Simulation summary

r2SCAN gives m-Ag2Mo2O7 a mean atomic volume of 13.5 Å³/atom. As measured, Ag2Mo2O7 (P-1) has a volume of 13.37 Å³/atom (diffraction).